* alpha-Ga4GeO8 in C2/m: DFT-r2SCAN mean atomic volume 11 Å³/atom [experiment: volume 10.84 Å³/atom (diffraction)]
* K2CuMnCl6 in P4/mnc: r²SCAN+U+rVV10 mean atomic volume 23 Å³/atom
* LuO(OH) in Pmn21: r²SCAN+rVV10 mean atomic volume 11 Å³/atom
* Ni3H in P6322: DFT-r2SCAN mean atomic volume 8 Å³/atom
* Ta₃Mn₃SiB₂ in No. 189: DFT-r2SCAN mean atomic volume 12 Å³/atom
* Cr2Ni3B6 in Amm2: DFT-r2SCAN mean atomic volume 8 Å³/atom
* Ba₂La₂Co₄O₁₁ in No. 47: DFT-r2SCAN mean atomic volume 13 Å³/atom
* Si₂O₃ClF in No. 160: r²SCAN+rVV10 mean atomic volume 17 Å³/atom
* ScZr in No. 187: DFT-PBE mean atomic volume 24 Å³/atom
* Ni₄CuAl₃ in No. 229: DFT-PBE mean atomic volume 12 Å³/atom
* BaCaSn in No. 194: DFT-r2SCAN mean atomic volume 37 Å³/atom
* UIrPtGaSi in No. 129: DFT-r2SCAN mean atomic volume 18 Å³/atom